Compound	Space group	Case	Method	Remark	Result	experiment
hexagonal C₂SiTi	No. 186	-	LDA	without LO-TO splitting	highest-frequency Γ mode without LO–TO splitting 812 cm⁻¹	-
rhombohedral ordered InP₀.₅As₀.₂₅Sb₀.₂₅	No. 160	under biaxial strain of +1.6% in the (0001) plane	PET-MAD-S 1.6 (machine-learned potential)	-	atomic volume 29.1 Å³ per atom	-
rhombohedral C₂CoFeO₆	No. 148	under biaxial strain of -2.4% in the (0001) plane	LDA	-	calculated energy gap 0.00 eV	-
monoclinic C₃Nb₂Ta	No. 8	-	PBEsol	-	density of states N(E) averaged over approximately EF ± 0.4 eV 0.433 states/eV per atom; total energy minus that of the C2/m configuration in which 44% of pairs are unlike -0.125 meV per atom	-
cubic CuIn	No. 221	-	PBEsol	-	formation enthalpy 0.14 eV per atom	-
orthorhombic AuCuSn₂	No. 51	uniaxial strain ε = -1.5% along [010]	SevenNet-0 (machine-learned potential)	-	atomic volume 21.5 Å³ per atom	-
C5Si7	P3m1	at 3 GPa	PBEsol	-	density of states N(E) averaged over approximately EF ± 0.4 eV 0.183 states/eV per atom	-
tetragonal ordered In₀.₅Al₀.₅P	No. 115	under biaxial strain of -1% in the (001) plane	PBEsol	-	a-axis length 3.970 angstrom; cell length c 11.46 angstrom; crystal density 3.746 g/cc; mean NN distance 2.429 angstrom; minimum first-shell coordination distance d_min of Al 2.377 angstrom; largest Al–ligand distance in the first coordination shell 2.389 angstrom	-
MoPBr	P-6m2	at 6 GPa	optB88-vdW	-	density of states N(E) averaged over approximately EF ± 0.2 eV 0.881 states/eV per atom	-
orthorhombic C₃NbTa₂	No. 71	+3.6% shear, axes [100] and [010]	PBE	-	mean NN distance 2.234 angstrom; minimum first-shell coordination distance d_min of Ta 2.231 angstrom; largest Ta–ligand distance in the first coordination shell 2.241 angstrom	-
hexagonal CaClF	No. 194	+1.5% strain along the [11̄00] axis, no transverse cell relaxation	HSE06@PBE	-	calculated minimum direct band gap 7.119 eV	-
ErCoB4	Pbam	-	PBE	-	a-axis length 5.867 angstrom; unit cell dimension b 11.36 angstrom; cell length c 3.353 angstrom	-
cubic HgLiP	No. 216	+3% biaxial strain in (111), no Poisson relaxation	PBE	without LO-TO splitting	highest-frequency Γ mode without LO–TO splitting 226 cm⁻¹	-
SnSiGe2	R3m	-	PBEsol	-	a-axis length 4.117 angstrom; cell length c 40.49 angstrom; crystal density 4.895 g/cc; mean NN distance 2.476 angstrom; minimum first-shell coordination distance d_min of Si 2.389 angstrom; largest Si–ligand distance in the first coordination shell 2.486 angstrom	-
triclinic Al₂GaInN₆Sc₂	No. 1	-	PET-OMat-S (machine-learned potential)	-	formation enthalpy -0.93 eV per atom	-
monoclinic ordered CoGe₀.₅Si₀.₅	No. 4	under biaxial strain of +0.5% in the (001) plane	PBEsol	-	a-axis length 4.507 angstrom; unit cell dimension b 4.509 angstrom; cell length c 4.476 angstrom; crystal density 7.981 g/cc; mean NN distance 2.329 angstrom; minimum first-shell coordination distance d_min of Si 2.309 angstrom	-
HfZr3S8	I-42m	-	r2SCAN	doubtful: it includes the strain energy of another functional's geometry	formation enthalpy -1.59 eV per atom	-
RuNi2Si6	P-3m1	-	LDA	-	formation enthalpy -0.42 eV per atom	-
orthorhombic Al₈CaCo₂Mg	No. 65	-	PET-OMat-S (machine-learned potential)	-	bulk modulus 65 GPa	-
orthorhombic AsB₂In₂N₃	No. 25	-	PET-OMat-S (machine-learned potential)	-	lowest optical phonon frequency at Γ (imaginary shown as negative) -334.3 cm⁻¹	-
hexagonal CrSe	No. 194	-	LDA	not the ground state	density of states N(E) averaged over approximately EF ± 0.2 eV 0.822 states/eV per atom; ⟨vF⟩ 3.082 10⁵ m/s; spin polarization near the Fermi level 27.60 %; maximum site-projected spin moment 2.768 Bohr magnetons	ordered moment = 2.9 μB (powder, for Cr, in the basal plane, neutron diffraction)
tetragonal ordered In₀.₅Ga₀.₂₅Al₀.₂₅As	No. 111	-	AM05	-	bulk modulus 61 GPa	-
ferroelectric orthorhombic O₂Zr	-	uniaxial strain ε = +1.6% along [001]	PBE	without LO-TO splitting	highest-frequency Γ mode without LO–TO splitting 696 cm⁻¹	unstrained O2Zr (monoclinic, P21/c): highest zone-centre phonon = 753 cm⁻¹ (powder, Raman spectroscopy)
CdI₂	-	2D sheet	PBEsol+D3(BJ)	-	formation enthalpy -0.83 eV per atom	-